LAK predicts that ZnSnP14 (Pnma) (+3% [010] uniaxial strain, lateral dimensions fixed) has a calculated band gap of 1.62 eV. As measured, unstrained ZnSnP14 (Pnma) has a band gap of 1.6 eV.
PBEsol+DMFT predicts that RbNiO6I (P312) (at p = 6 GPa) has a largest lasting moment of a d shell in the paramagnet of 0.039 μB and a largest instantaneous moment of a d shell of 1.170 μB.
DFT (PBEsol) predicts that Fe2Pd9Bi (I4/mmm) (at p = 5 GPa) (remark: not the ground state) has a change in volume of -2.542 %.
HSE06 hybrid DFT gives SrCu2O2 (I4_1/amd) (+1.5% strain applied along the [110] axis) a calculated smallest direct gap of 3.228 eV, a hole mass (harmonic mean over directions) of 0.848 m_e, an energy relative to the unstrained cell of 0.478 meV/atom and a uniaxial stress, positive in tension of 0.819 GPa. Experiment gives unstrained SrCu2O2 (tetragonal, I41/amd) an optical gap of 3.3 eV (direct, approximate).